| formula | space group | case | method | average volume per atom [Å3/atom] | experiment |
|---|---|---|---|---|---|
| B2NAs | P-6m2, hexagonal | - | DFT-LDA | 12.7 | - |
| Ni2MnGa | Fm-3m | - | PET-OMat-S (machine-learned potential) | 12.1 | - |
| ZnPb2 | I4/mcm, tetragonal | - | DFT-LDA | 24.3 | - |
| Mg2Pb | Fm-3m, cubic | at p = 1.5 GPa | PBE+SOC | 26.9 | Mg2Pb (Fm-3m) at ambient pressure: volume 26.38 Å³/atom (293 K, diffraction) |
| RhPtCu3Al10 | Pm | - | DFT (PBEsol) | 16.4 | - |
| InTe | R3m | at 1.5 GPa | optB86b-vdW | 33.9 | InTe (Fm-3m) at ambient pressure: volume 29.22 Å³/atom (diffraction) |
| Sc2Ta2Al3 | P6/mmm, hexagonal | - | DFT (PBEsol) | 17.8 | - |
| TaGaB4 | Pmmm, orthorhombic | - | DFT (PBE) | 9.3 | - |
| Hf3CN2 | C2/m, monoclinic | - | PET-OMAD-S (machine-learned potential) | 11.7 | - |
| Sr2FeH6 | Fm-3m, cubic | - | DFT (PBE) | 11.5 | - |
| LuLaTe6 | Amm2 | -2.4% uniaxial strain along [100] | PBE+D3(BJ) | 29.5 | - |
| MgAl2ZrO6 | R32 | - | DFT (PBEsol) | 9.4 | - |
| AgGaOSe | R3m, rhombohedral | - | DFT (PBE) | 16.2 | - |
| TlGaSeTe | R3m | - | DFT-LDA | 29.0 | - |
| Sr2TiVO6 | P4/mmm, tetragonal | - | DFT (PBEsol) | 11.5 | - |
| InSe | I4/mcm, tetragonal | - | DFT (PBE) | 29.1 | - |